- Sn3S2Te4 (P3m1): HSE06 (remark: doubtful: it includes the strain energy of another functional's geometry) formation energy -0.13 eV per atom
- BaCaZr2O6 (Amm2): r²SCAN formation energy -3.57 eV per atom
- In2CoNiSn2 (R3m), -0.8% biaxial strain in the (11-20) plane: PBEsol density of states within about 0.2 eV of the Fermi level 0.562 states/eV per atom, energy relative to the unstrained cell 1.320 meV/atom, mean in-plane stress, positive in tension -1.384 GPa
- Zr2Sn3S2Se8 (P3m1): r²SCAN+D3(BJ) volume 25.4 Å³ per atom
- Ti2ZnN (P63/mmc): r²SCAN volume 13.1 Å³ per atom
- MgH2 (Pnma): PBEsol density 1.801 g/cm³, mean distance to the nearest neighbour 1.987 Å, lattice constant a 5.274 Å, lattice constant b 3.082 Å, lattice constant c 5.972 Å, mean distance from the Mg site to its 9 nearest neighbours 2.116 Å; vs lab value: MgH2 (P42/mnm): density = 1.45 g/cm³
- NiRuF6 (P312), -3% uniaxial strain along [1-100]: AM05 magnetic moment 0.50 μB per atom
- CoGe2 (Cmce), +3% biaxial strain in the (100) plane: r²SCAN volume 14.6 Å³ per atom
- Ti4AgAl5 (P4/mmm), +1.6% uniaxial strain along [001]: r²SCAN reflectance at 589 nm 51.26 %, refractive index at 589 nm 3.108, extinction coefficient at 589 nm 2.937, refractive index at 193 nm 1.468, extinction coefficient at 193 nm 2.620
- Ag2HgSnS2Se2 (C2): HSE06 calculated band gap 0.63 eV
- PtCu (Pm-3m): r²SCAN density 16.01 g/cm³, mean distance to the nearest neighbour 2.593 Å, lattice constant a 2.994 Å, mean distance from the Pt site to its 8 nearest neighbours 2.593 Å; vs lab value: PtCu (hongshiite, R-3m): density = 15.63 g/cm³
- C14H14I6Sn (Cc), at 3 GPa: SG4 (remark: doubtful: the gap is so narrow that the bands may be inverted) electron effective mass 0.25 electron masses
- SrMg2Nb2O8 (R3m): r²SCAN+rVV10 (remark: doubtful: it includes the strain energy of another functional's geometry) formation energy -2.86 eV per atom
- Ag3AsO4 (C2/c): SevenNet-0 (machine-learned potential) shear modulus (Hill average) 10.99 GPa, Young's modulus (Hill average) 30.90 GPa, Poisson's ratio (Hill average) 0.406, longitudinal speed of sound in a polycrystal 3.344 km/s, transverse speed of sound in a polycrystal 1.331 km/s, elastic Debye temperature 180.1 K
- CuTl5 (P4/mmm): r²SCAN+SOC density of states within about 0.2 eV of the Fermi level 0.509 states/eV per atom
- Cu2CdSiSe4 (Ama2): LDA density of states within about 0.4 eV of the Fermi level 0.347 states/eV per atom
- KMnAs (P4/nmm), at 4.5 GPa: PBEsol magnetic moment 0.47 μB per atom
- Zr4HfSiN2 (P-6m2), on the lattice of Ti4HfSiN2: SevenNet-0 (machine-learned potential) bulk modulus 229 GPa
- Ba2TaO4 (I4/mmm): r²SCAN formation energy -3.05 eV per atom
- Ti2GaN (P63/mmc), +2.25% uniaxial strain along [0001], other dimensions held: PBEsol+DMFT largest lasting moment of a d shell in the paramagnet 0.083 μB, largest instantaneous moment of a d shell 1.549 μB, mass enhancement of the quasiparticles 1.173
- C7Cl5N (Pc): r²SCAN+rVV10 volume 17.8 Å³ per atom
- Ba2LaSbO6 (R-3), -0.5% biaxial strain in the (0001) plane: PET-OMat-S (machine-learned potential) volume 16.5 Å³ per atom
- CdSnSSe (Pmm2): rVV10 formation energy -0.43 eV per atom
- Ag4Al5 (P-1): PBEsol density of states within about 0.2 eV of the Fermi level 0.296 states/eV per atom
- NbP (Pnma): PBEsol calculated band gap 0.00 eV; vs lab value: NbP (I41md): band gap = 0 eV (a metal, no gap)
- Lu2S3 (R-3m), +2% biaxial strain in the (0001) plane: N12-SX calculated band gap 3.03 eV; vs lab value: unstrained Lu2S3 (R-3c): band gap = 3.2 eV
- C5H10N2NiO8 (P-1): DD-RSH-CAM largest spin moment on one atom 1.840 μB
- KV2Br6 (P-31m), no spin: r²SCAN lattice constant a 6.269 Å, lattice constant c 7.933 Å, density 3.815 g/cm³, mean distance to the nearest neighbour 2.627 Å
- Na4CdAs2 (R-3m), +1.2% biaxial strain in the (0001) plane: PBEsol electron effective mass 0.14 electron masses
- Ti8SiGeC4S2 (Imm2), at 8 GPa: WC density of states within about 0.4 eV of the Fermi level 0.343 states/eV per atom
- Hf6SnBi2 (P-62c): HSE06 calculated band gap 0.00 eV
- PbRuO3 (P21/m), at 4 GPa: PBEsol+DMFT largest lasting moment of a d shell in the paramagnet 0.069 μB, largest instantaneous moment of a d shell 1.500 μB